## In4AsP3 (Pm)
DFT-PBE results
crystal density: 4.796 g/cm³
average distance from each atom to its closest neighbor: 2.589 angstrom

## orthorhombic Pb2SbNbO6 (Pmm2)
DFT (r2SCAN) results
crystal density: 7.413 g/cm³
average distance from each atom to its closest neighbor: 2.050 angstrom
cell parameter a: 3.959 angstrom
b lattice parameter: 8.017 angstrom
c: 5.117 angstrom
mean distance between the antimony site and the 5 closest atoms: 2.206 angstrom

## Ba-I
DFT-PBE results
crystal density: 3.594 g/cm³
expt.: density 3.59 g/cm³ (bcc, 293 K, X-ray diffraction)

## Cu3Au-type Cu3Pt
DFT-PBEsol results
crystal density: 12.96 g/cm³
average distance from each atom to its closest neighbor: 2.595 angstrom
cell parameter a: 3.670 angstrom
mean distance between the copper site and the 12 closest atoms: 2.595 angstrom
expt.: a = 3.68 Å (cP4)

## cubic TiZrBa2O6 (Fm-3m)
DFT-PBEsol results
crystal density: 6.273 g/cm³
average distance from each atom to its closest neighbor: 2.169 angstrom
cell parameter a: 8.142 angstrom
mean distance between the barium site and the 4 closest atoms: 2.879 angstrom

## tetragonal Ba2AsNbO6 (P4/mmm)
DFT-PBEsol results
crystal density: 6.471 g/cm³
average distance from each atom to its closest neighbor: 2.169 angstrom
cell parameter a: 4.081 angstrom
c: 8.294 angstrom
mean distance between the arsenic site and the 6 closest atoms: 2.094 angstrom

## LiScO2 (R-3m)
DFT-PBEsol results
crystal density: 3.473 g/cm³
average distance from each atom to its closest neighbor: 2.132 angstrom
cell parameter a: 3.087 angstrom
c: 14.59 angstrom
mean distance between the scandium site and the 6 closest atoms: 2.106 angstrom

## BaCuNiP2 (I-4m2)
DFT-PBE results
crystal density: 5.580 g/cm³
average distance from each atom to its closest neighbor: 2.522 angstrom
cell parameter a: 4.015 angstrom
c: 11.87 angstrom
mean distance between the phosphorus site and the 4 closest atoms: 2.308 angstrom

## cubic PbCsF3
DFT-PBE results
crystal density: 5.619 g/cm³
average distance from each atom to its closest neighbor: 2.651 angstrom
cell parameter a: 4.896 angstrom
mean distance between the fluorine site and the 2 closest atoms: 2.448 angstrom
expt.: density 6 g/cm³, a = 4.775 Å (diffraction)

## B2 ScPt (Pm-3m)
DFT-PBEsol results
crystal density: 11.48 g/cm³
average distance from each atom to its closest neighbor: 2.825 angstrom
cell parameter a: 3.262 angstrom
mean distance between the platinum site and the 8 closest atoms: 2.825 angstrom
expt.: a = 3.27 Å (diffraction)

## spinel Ga2CuO4 (Fd-3m)
DFT-PBE results
crystal density: 5.892 g/cm³
average distance from each atom to its closest neighbor: 2.003 angstrom
cell parameter a: 8.443 angstrom
mean distance between the copper site and the 4 closest atoms: 1.997 angstrom
expt.: density 6.17 g/cm³ (spinel, X-ray density), a = 8.304 Å (spinel)

## hexagonal Mn3Cr3Ge2 (P-6m2)
DFT-PBE results
crystal density: 7.962 g/cm³
average distance from each atom to its closest neighbor: 2.501 angstrom
cell parameter a: 5.160 angstrom
c: 4.216 angstrom
mean distance between the manganese site and the 12 closest atoms: 2.574 angstrom

## Ga6PAs3Sb2 (Pmm2)
DFT (LDA) results
crystal density: 5.415 g/cm³
average distance from each atom to its closest neighbor: 2.465 angstrom
cell parameter a: 4.055 angstrom
b lattice parameter: 4.055 angstrom
c: 17.11 angstrom
mean distance between the gallium site and the 4 closest atoms: 2.481 angstrom

## Al2NiO4 spinel, +1.5% uniaxial strain along [110]
DFT-PBEsol results
crystal density: 4.450 g/cm³
average distance from each atom to its closest neighbor: 1.914 angstrom
shortest O–X distance (X in the first shell): 1.907 angstrom
maximum distance from O to its first-shell neighbors: 1.945 angstrom
strain averaged over the two transverse directions: -0.585 %
expt.: unstrained Al2NiO4 (Fd-3m): density 4.45 g/cm³ (293 K)

## InVAs2Cl2 (Amm2)
PBE+D3(BJ) results
crystal density: 4.274 g/cm³
average distance from each atom to its closest neighbor: 2.468 angstrom
cell parameter a: 4.732 angstrom
b lattice parameter: 3.441 angstrom
c: 18.44 angstrom
d_avg (As site to first-shell neighbours): 2.574 angstrom

## trigonal Al4InBN6 (P3m1)
DFT-PBE results
crystal density: 4.094 g/cm³
average distance from each atom to its closest neighbor: 1.839 angstrom
cell parameter a: 3.124 angstrom
c: 15.24 angstrom
mean distance between the indium site and the 4 closest atoms: 2.100 angstrom

## trigonal AlInN2 (P3m1), P3m1 order with 12% unlike pairs
DFT-PBE results
crystal density: 5.313 g/cm³
average distance from each atom to its closest neighbor: 1.995 angstrom
cell parameter a: 3.348 angstrom
c: 21.87 angstrom

## orthorhombic NbTa2C3 (Ima2)
DFT (LDA) results
crystal density: 11.62 g/cm³
average distance from each atom to its closest neighbor: 2.139 angstrom
cell parameter a: 5.954 angstrom
b lattice parameter: 9.055 angstrom
c: 5.206 angstrom
mean distance between the carbon site and the 5 closest atoms: 2.163 angstrom

## tetragonal NbTiSi4 (I4/mmm)
DFT-PBEsol results
crystal density: 4.318 g/cm³
average distance from each atom to its closest neighbor: 2.561 angstrom
cell parameter a: 5.078 angstrom
c: 7.549 angstrom
mean distance between the titanium site and the 8 closest atoms: 2.605 angstrom

## tetragonal LiSbS2 (I41/amd), at 4 GPa
DFT-PBEsol results
crystal density: 4.334 g/cm³
average distance from each atom to its closest neighbor: 2.612 angstrom
minimum distance from Li to any other atom: 2.602 angstrom

## tetragonal VTaO5 (I4mm)
DFT (r2SCAN) results
crystal density: 4.352 g/cm³
average distance from each atom to its closest neighbor: 1.800 angstrom
cell parameter a: 5.102 angstrom
c: 9.143 angstrom
mean distance between the vanadium site and the 5 closest atoms: 1.793 angstrom

## rhombohedral TiSnPb2O6 (R3m)
DFT-PBEsol results
crystal density: 8.673 g/cm³
average distance from each atom to its closest neighbor: 2.070 angstrom
cell parameter a: 5.666 angstrom
c: 13.99 angstrom
minimum distance from Pb to any other atom: 2.463 angstrom

## trigonal B3PAsSb (P3m1)
DFT (LDA) results
crystal density: 5.105 g/cm³
average distance from each atom to its closest neighbor: 2.024 angstrom
cell parameter a: 3.414 angstrom
c: 8.381 angstrom
mean distance between the boron site and the 4 closest atoms: 2.094 angstrom

## Co2Ni (I4/mcm)
DFT-PBEsol results
crystal density: 8.816 g/cm³
average distance from each atom to its closest neighbor: 2.243 angstrom
cell parameter a: 5.460 angstrom
c: 4.463 angstrom
mean distance between the nickel site and the 10 closest atoms: 2.343 angstrom

## tetragonal GaIn3Se4 (I-42m)
DFT-PBEsol results
crystal density: 5.931 g/cm³
average distance from each atom to its closest neighbor: 2.670 angstrom
cell parameter a: 7.918 angstrom
c: 6.521 angstrom
mean distance between the selenium site and the 2 closest atoms: 2.529 angstrom

## Li2Co3TaO8 (R-3m)
DFT-PBEsol results
crystal density: 6.225 g/cm³
average distance from each atom to its closest neighbor: 1.907 angstrom
cell parameter a: 5.770 angstrom
c: 13.87 angstrom
mean distance between the tantalum site and the 6 closest atoms: 1.995 angstrom

## trigonal Al2Ti4CN (P-3m1)
DFT-PBEsol results
crystal density: 4.251 g/cm³
average distance from each atom to its closest neighbor: 2.264 angstrom
cell parameter a: 3.006 angstrom
c: 13.55 angstrom
mean distance between the titanium site and the 3 closest atoms: 2.076 angstrom
expt.: Ti2AlC0.5N0.5 (alloy, 211 MAX phase, P63/mmc): density 4.2 g/cm³

## ideal β-cristobalite GeO2
DFT-PBEsol results
crystal density: 2.778 g/cm³
average distance from each atom to its closest neighbor: 1.719 angstrom
cell parameter a: 7.939 angstrom
mean distance between the germanium site and the 4 closest atoms: 1.719 angstrom
expt.: GeO2 (rutile, P42/mnm): density 6.277 g/cm³

## B2 BePd (Pm-3m)
DFT-PBE results
crystal density: 8.455 g/cm³
average distance from each atom to its closest neighbor: 2.451 angstrom
cell parameter a: 2.830 angstrom
mean distance between the beryllium site and the 8 closest atoms: 2.451 angstrom
expt.: density 8.54 g/cm³ (X-ray density), a = 2.819 Å (cubic)

## In3AlN2Sb2 (Cmm2)
DFT (r2SCAN) results
crystal density: 6.017 g/cm³
average distance from each atom to its closest neighbor: 2.231 angstrom
cell parameter a: 6.765 angstrom
b lattice parameter: 8.566 angstrom
c: 6.124 angstrom
mean distance between the antimony site and the 4 closest atoms: 2.870 angstrom

## trigonal Ga2NSb (P3m1)
DFT-PBEsol results
crystal density: 6.095 g/cm³
average distance from each atom to its closest neighbor: 2.151 angstrom
cell parameter a: 3.593 angstrom
c: 6.708 angstrom
mean distance between the antimony site and the 4 closest atoms: 2.636 angstrom

## fcc Ag
DFT-PBEsol results
crystal density: 10.77 g/cm³
average distance from each atom to its closest neighbor: 2.866 angstrom
cell parameter a: 4.052 angstrom
mean distance between the silver site and the 12 closest atoms: 2.866 angstrom
expt.: density 10.5 g/cm³ (cubic close-packed), a = 4.09 Å (fcc, in calcined multiphase oxide composite powder, XRD Rietveld refinement)